Simulation summary

## Sr2AgTlO4 (space group P4/mmm, No. 123)
MACE-MPA-0 (machine-learned potential) results
volume: 19.7 Å³ per atom

## Na3OI (space group Pm-3m, No. 221)
PET-OMAD-S (machine-learned potential) results
volume: 20.4 Å³ per atom

## CSi3 (space group P3m1), -1% biaxial strain in the (0001) plane
DFT (r2SCAN) results
volume: 14.5 Å³ per atom

## TiSiO4 (titanium orthosilicate) (space group Fmmm, No. 69)
DFT (PBE) results
volume: 21.5 Å³ per atom

## GaAl2N2P (space group P21, No. 4), +3% uniaxial strain along [100]
DFT (PBE) results
volume: 13.8 Å³ per atom

## B2 LaAg
optB88-vdW results
volume: 28.3 Å³ per atom
lab value: volume 26.58 Å³/atom (diffraction)

## RbTlBi2O4 (space group C2), +1% uniaxial strain along [100]
DFT (PBE) results
volume: 23.6 Å³ per atom

## NiAuCo2In2 (space group P3m1, No. 156)
WC results
volume: 14.6 Å³ per atom

## MnSi2 (manganese disilicide) (space group I4/mcm, No. 140)
PET-OMat-S (machine-learned potential) results
volume: 12.6 Å³ per atom

## CoSe (cobalt monoselenide) (space group P63/mmc, No. 194)
DFT (PBEsol) results
volume: 13.9 Å³ per atom
lab value: volume 15.12 Å³/atom (diffraction)

## CoGe2 (cobalt digermanide) (space group Cmce, No. 64), at 2 GPa
DFT (PBEsol) results
volume: 13.9 Å³ per atom

## WPtPd (space group Imm2, No. 44), -2.4% biaxial strain in the (001) plane
EAM (force field) results
volume: 15.8 Å³ per atom

## Zr3NbN4 (space group Cmmm, No. 65)
PET-OMAD-S (machine-learned potential) results
volume: 11.4 Å³ per atom

## SiC (carborundum) (space group Imm2, No. 44)
DFT (PBE) results
volume: 11.0 Å³ per atom
lab value: SiC (R3m): volume 10.36 Å³/atom (diffraction)

## Si3Sn (space group P-4m2, No. 115), +0.8% biaxial strain in the (001) plane
DFT (PBE) results
volume: 24.1 Å³ per atom

## GeTiO4 (space group P21, No. 4)
SevenNet-0 (machine-learned potential) results
volume: 20.0 Å³ per atom